Task: estimate the PBEsol result for C14 TiCr2 (space group P63/mmc) (at 9 GPa).
Answer: volume 12.5 Å³ per atom
Measurements on TiCr2 (P63/mmc) at ambient pressure find a volume of 14.05 Å³/atom (diffraction).

Task: estimate the PET-MAD-S 1.6 (machine-learned potential) result for Zr3TaAl2C2 (space group P-3m1).
Answer: lowest optical phonon at the zone centre (negative if imaginary) 41.60 cm⁻¹

Task: estimate the PBEsol result for Ca2IrGaO6 (space group C2/m) (+0.75% biaxial strain in the (010) plane).
Answer: density of states within about 0.2 eV of the Fermi level 0.548 states/eV per atom, spin polarisation near the Fermi level -34.30 %, largest spin moment on one atom 0.878 μB, energy relative to the unstrained cell 1.107 meV/atom and mean in-plane stress, positive in tension 2.347 GPa

Task: estimate the r2SCAN result for ordered Ge0.75Si0.25 (space group C2/m) (uniaxial strain ε = +1.5% along [100]).
Answer: longest distance from Si to its first shell of neighbours 2.425 Å

Task: estimate the DD-r²SCANH result for Mg2Zn3Te2O3 (space group P1).
Answer: calculated band gap 1.91 eV

Task: estimate the HSE06 result for Hf8Pd4As3P (space group Cm) (remark: doubtful: it includes the strain energy of another functional's geometry).
Answer: formation energy -0.96 eV per atom

Task: estimate the r²SCAN0+SOC result for ordered In0.5Al0.5As (space group P3m1).
Answer: calculated band gap 1.93 eV

Task: estimate the PBEsol result for Mo3CAs (space group Cmcm) (+1.5% (001) biaxial strain, out-of-plane dimension fixed).
Answer: density of states within about 0.2 eV of the Fermi level 0.757 states/eV per atom, energy relative to the unstrained cell 9.296 meV/atom and mean in-plane stress, positive in tension 6.959 GPa

Task: estimate the r2SCAN result for CaSO3 (space group P2_1/c) (remark: doubtful: it includes the strain energy of another functional's geometry).
Answer: formation energy -2.36 eV per atom
In experiments on CaSO3 (phase not stated), the formation enthalpy is -1159.4 kJ/mol (298 K).

Q: What does MACE-MPA-0 (machine-learned potential) give for BeZn2Se2Te (space group P3m1)?
A: The bulk modulus is 60 GPa.

Task: estimate the r²SCAN+rVV10 result for MnAl2TiO6 (space group R3) (biaxial ε_∥ = +1%, (0001) plane) (remark: not the ground state).
Answer: magnetic moment 0.50 μB per atom

Q: What does HSE06 give for RbScGaF7 (space group Amm2) (+1.2% uniaxial strain along [001])?
A: The lattice constant a is 3.977 Å, the lattice constant b is 6.353 Å, the lattice constant c is 10.89 Å, the density is 4.022 g/cm³, the mean distance to the nearest neighbour is 2.075 Å and the shortest distance from Rb to its first shell of neighbours is 2.830 Å.